We ran r2SCAN+D3(BJ) on Sb4S3Te3 (C2/m) (remark: doubtful: it includes the strain energy of another functional's geometry) and found that its formation energy from the elements is -0.19 eV per atom.

We ran SevenNet-0 (machine-learned potential) on CoNi2Al2 (Imm2) (remark: doubtful: it relaxed to a cell whose proportions differ from the given one's by over 8%; without LO-TO splitting) and found that its top zone-centre optical mode is 405 cm^-1.

When SnSb2Te4 (R-3m) is measured, a = 4.304, c = 41.739 Å (trigonal layered R-3m, 300 K, hexagonal setting, powder X-ray diffraction). We ran rev-vdW-DF2 on SnSb2Te4 (R-3m) and found that its cell parameter a is 4.368 Å and its c-axis lattice parameter is 41.43 Å.

When a (001)-oriented surface of Nb3Mo4 (No. 12) (slab thickness = 7.1 Å) is calculated with PBE+rVV10L, the WF is 3.75 eV.

We ran PBE on a neutral vacant P site (Va_P) (next to 1 Al, 1 Ga and 2 In) in InGaAlP3 (No. 8) (supercell size: 36 atoms, reference: pure elements) and found that its formation enthalpy is 2.80 eV.

When Pt3IrSi4 (No. 8) is calculated with r2SCAN, the V/N is 14.8 A^3/atom.

Measurements on SiO2 (amorphous) find a mean surface energy of 0.27 J/m² (surface enthalpy). We ran MACE-MPA-0 (machine-learned potential) on a (100)-oriented surface of low cristobalite (silica) (slab thickness = 5.1 Å) and found that its E_surf is 0.66 J m⁻².

When a sheet of Bi3Sb3SeS2Te6 is calculated with LDA (remark: doubtful), the CBM depth below vacuum is 4.34 eV.